According to HSE06, Ga4Al3As3Sb4 (R3m) (on the lattice of Ga4Al3P3Sb4) has a computed band gap of 0.4 eV.
According to HSE06, BiTl$_{2}$FeO$_{6}$ (P1) (spins 120° spiral) has a computed band gap of 1.7 eV.
At the sX-LDA level, Au$_{2}$HgSiSe$_{3}$Te (Cm) shows a computed band gap of 0.2 eV.
According to PBEsol, UNi$_{2}$P$_{2}$ (I4/mmm) (+2.25% uniaxial strain along [110], other dimensions held) has a computed band gap of 0.0 eV.
According to HSE06, GdTe2 (P4/nmm) (+1% uniaxial strain along [001]) has a computed band gap of 0.0 eV.
According to HSE06, K$_{2}$TiBr$_{4}$I$_{2}$ (C2/m) (at 3 GPa) has a computed band gap of 2.1 eV.
According to HSE06, Ac$_{2}$HfN$_{2}$S$_{2}$ (I4/mmm) (+3% uniaxial strain along [001], other dimensions held) has a computed band gap of 2.0 eV.
According to HISS, V$_{3}$WCo$_{2}$Ge$_{3}$ (Amm2) has a computed band gap of 0.0 eV.
At the PBEsol+U+SOC level, Fe$_{2}$BiNbO$_{6}$ (R3) (remark: doubtful) shows a computed band gap of 1.4 eV.
According to r²SCAN, Sb$_{4}$Te$_{3}$ (R$\bar{3}$m) (-3% uniaxial strain along [11-20]) has a computed band gap of 0.0 eV.
At the LDA level, Nb$_{3}$GeO$_{6}$ (P6$_{3}$22) (+1.6% biaxial strain in the (0001) plane) shows a computed band gap of 0.0 eV.
According to HSE06, CSi$_{5}$ (C222) (+3% biaxial strain in the (010) plane) has a computed band gap of 0.5 eV.
According to HSE06, orthorhombic VFeAs2 (Pmc21, orthorhombic) (spins up-down-up-down) has a computed band gap of 0.0 eV.
According to TPSS, MgSnN2 (Cm) has a computed band gap of 0.5 eV. In experiments on MgSnN2 (alloy, Fm-3m), the band gap is 2.3 eV.
At the HISS+SOC level, Sr4AuZn3 (Pmm2) (-3% biaxial strain in the (001) plane) shows a computed band gap of 0.0 eV.
According to r²SCAN, LiY$_{2}$RuO$_{6}$ (C2/m) (at 20 GPa) has a computed band gap of 0.6 eV.
At the optB88-vdW level, SrMoNO$_{2}$ (P4/mmm) shows a computed band gap of 0.0 eV.
At the HSE06 level, In$_{2}$Al$_{3}$AsP$_{4}$ (R3m) (+1.6% biaxial strain in the (0001) plane) shows a computed band gap of 1.6 eV.
According to revPBE0, K$_{2}$Sn$_{4}$SeS$_{7}$ (P1) (+3% biaxial strain in the (010) plane) has a computed band gap of 3.3 eV.
At the r²SCAN level, moganite (SiO$_{2}$) shows a computed band gap of 6.6 eV. When SiO2 (amorphous, fused silica) is measured, the band gap is 9.0 eV (298 K).
At the LDA level, Sn3ZnS4 (R-3m) shows a computed band gap of 0.0 eV.
At the HSEsol level, CO2 (Pa-3) (at 0.5 GPa) shows a computed band gap of 8.5 eV.
According to r²SCAN, Sc$_{3}$YN$_{2}$ (P6$_{3}$/mmc) (-1.2% biaxial strain in the (0001) plane) has a computed band gap of 0.0 eV.
According to HSE06, Hf$_{3}$ZrNi$_{4}$Ga$_{2}$Sb$_{2}$ (C2) (+2.4% uniaxial strain along [001], other dimensions held) has a computed band gap of 0.6 eV.